{"compound": "C14H16N2O6", "space_group": "P-1", "method": "rVV10", "calculated direct band gap [eV]": 1.788}
{"compound": "tin sulfide SnS2", "space_group": "R-3m, #166", "system": "+2.4% strain along [1-100], no Poisson relaxation", "method": "DFT (LDA)", "calculated direct band gap [eV]": 1.228, "experiment": "unstrained SnS2 (P-3m1): smallest direct gap = 2.88 eV (optical measurement)"}
{"compound": "AuCClSe", "space_group": "Cmcm, #63", "system": "(010) plane strained biaxially by -0.5%", "method": "DFT (LDA)", "calculated direct band gap [eV]": 1.944}
{"compound": "AgGe2P3", "space_group": "Cc, #9", "method": "revM11", "remark": "doubtful", "calculated direct band gap [eV]": 4.603}
{"compound": "CdMg3PbSeTe4", "space_group": "Cm, #8", "system": "at the lattice parameters of Mg3CdHgSeTe4", "method": "GW (G₀W₀@r2SCAN)", "calculated direct band gap [eV]": 2.566}
{"compound": "TiSiO4", "space_group": "Pmmm", "system": "-3% biaxial strain in the (001) plane, other dimensions held", "method": "DFT-HSE06", "calculated direct band gap [eV]": 2.912}
{"compound": "B2MgS4", "space_group": "I4/m, #87", "method": "DFT-HSE06", "calculated direct band gap [eV]": 3.312, "directional harmonic mean hole mass ⟨1/mh*⟩⁻¹ [mₑ]": 0.635}
{"compound": "CsBiH", "space_group": "C2/m", "method": "DFT-HSE06", "calculated direct band gap [eV]": 0.765, "directional harmonic mean hole mass ⟨1/mh*⟩⁻¹ [mₑ]": 0.394}
{"compound": "indium gallium aluminum arsenide In2GaAlAs4", "space_group": "I-42m, #121", "method": "DFT-HSE06", "calculated direct band gap [eV]": 1.062}
{"compound": "lanthanum lutetium oxide LaLuO3", "space_group": "P3m1, #156", "system": "(11-20) plane strained biaxially by -0.8%", "method": "PBEsol+D3(BJ)", "calculated direct band gap [eV]": 4.312, "experiment": "unstrained LaLuO3 (perovskite, Pnma): optical gap = 5.6 eV"}
{"compound": "AgHF2", "space_group": "P63/mmc", "method": "GLLB-SC", "calculated direct band gap [eV]": 4.749}
{"compound": "dimorphite (As4S3)", "space_group": "Pnma", "method": "DFT (LDA)", "remark": "doubtful: the cell may not be fully relaxed", "calculated direct band gap [eV]": 1.933}
{"compound": "As4HgIn4S", "space_group": "R3m, #160", "method": "DFT-HSE06", "calculated direct band gap [eV]": 0.331}
{"compound": "Cl2F12KRb", "space_group": "R-3, #148", "method": "M06-2X", "calculated direct band gap [eV]": 7.523}
{"compound": "sodium copper oxide NaCu7O4", "space_group": "C2/m, #12", "method": "vdW-DF-cx", "calculated direct band gap [eV]": 0.853}
{"compound": "silver zinc tin sulfide Ag2ZnSnS4", "space_group": "P-42c, #112", "method": "DFT-HSE06", "calculated direct band gap [eV]": 1.507}